DFT results

RbLi2Bi [Fm-3m] | r2SCAN+D3(BJ) | E_f: -0.5 eV per atom
TiWB2 [Amm2] | r2SCAN+rVV10 | density of electronic states g(E) within roughly 0.2 eV on either side of the Fermi level: 0.197 states/eV per atom | Fermi velocity averaged over the Fermi surface: 4.834 10⁵ m/s | unscreened plasma energy averaged over polarisation directions: 3.776 eV | direction-averaged resistivity scaling figure of merit (ρ_0λ): 19.81 10⁻¹⁶ Ω m²
SO3 [P21/c] | HSE06+D3(BJ) | cell volume per atom: 13 Å3/atom [lab value: volume 13.78 Å³/atom (diffraction)]
ordered SrSe0.25S0.5Te0.25 [Pmmm] | PET-MAD-S 1.6 (machine-learned potential) | E_f: -2.3 eV per atom
Sc2Au2CuZnAl2 [P-4m2] | r2SCAN | density: 8.406 g cm⁻³ | ⟨d_NN⟩: 2.761 Å
SrLaNi2Sb2 [P-3m1] | HSE06 | min. optical phonon freq. at Γ (imag. as negative): 70.62 1/cm
TiVCo2Sb2 [P-4m2] | r2SCAN | magnetic moment: 0.2 μB/atom
ordered MgGe0.5Si0.5N2 [I-4] | B3PW91 | calculated electronic band gap: 5.2 eV
PdAg [Fddd] | HISS | density of electronic states g(E) within roughly 0.4 eV on either side of the Fermi level: 0.196 states/eV per atom
ordered ZrS0.5Se0.5Te [P3m1], +1% uniaxial strain along [11-20], other dimensions held | vdW-DF-cx | density of electronic states g(E) within roughly 0.2 eV on either side of the Fermi level: 0.207 states/eV per atom
CaAgSeCl [R-3m], +3% biaxial strain in the (0001) plane, other dimensions held | optB88-vdW (remark: doubtful: it relaxed to a cell whose proportions differ from the given one's by over 8%) | elastic strain energy: 15.22 meV per atom | ⟨σ_∥⟩ (tension positive): 3.154 GPa
PtAuIn [Imma] | r2SCAN (remark: without LO-TO splitting) | ω_max(Γ): 197 1/cm